Computed values

Ga₂CS (I-42d) by evGW0 from r2SCAN → E_g^dir (evGW₀) 2.83 eV
La₂RuRh₄B₄ (Fmmm) by r2SCAN → modulus of rigidity 96 GPa, Young's modulus 248 GPa
In₃SbTe₃ (Cm) by r2SCAN+rVV10 → formation energy -0.35 eV per atom
Na₂GeO₃ (Cmc2₁) by Boltzmann equation in r2SCAN → ratio of coherence conductivity κ_c to total lattice thermal conductivity κ_L at 300 K (BTE with the r2SCAN functional) 7.77 %, max-to-min anisotropy ratio of the phonon thermal conductivity at 300 K from r²SCAN BTE calculations 1.44, minimum principal component of κ_ph(300 K) from the BTE at the r²SCAN level 4.30 W/(m K), mean fractional phonon linewidth at T = 300 K from r²SCAN Boltzmann transport calculations 2.72 %, average lattice thermal conductivity at 300 K from the Boltzmann transport equation with r2SCAN 4.99 W/(m K)
SrIn₂S₄ (Fddd) by r2SCANh → mean atomic volume 26.2 Å3/atom; vs measured: volume 25.66 Å³/atom (diffraction)
β-Na₂S₂ by r2SCAN+rVV10 → K_0 30 GPa
L12 ScAl3 (Pm-3m) by r2SCAN → average interband ε_2 from 800 to 2500 nm 12.1, spectrally averaged (700–1350 nm) volume-normalised absorption of a small nanosphere in water 5.1 μm² per μm³, spectrally averaged (400–700 nm) volume-normalised absorption of a small nanosphere in water 9.6 μm² per μm³
3R-CuCrO₂ by Boltzmann equation in r2SCAN+U → relative contribution of phonon coherences to the lattice thermal conductivity at 300 K (BTE, r2SCAN+U) 0.22 %, r2SCAN+U average phonon linewidth-to-frequency ratio at 300 K 0.9 %
SrMgAg₂ (Pnma) by r2SCAN → formation energy -0.22 eV per atom
K₂AgRhCl₆ (P-3m1) by r2SCAN+rVV10 → formation energy -1.42 eV per atom
Mn₂Ga₃ (P4/m) by r2SCAN → formation energy -0.17 eV per atom
Na₂InAlTe₄ (I-42m) by HSE06 → net spin moment 0.00 μ_B/atom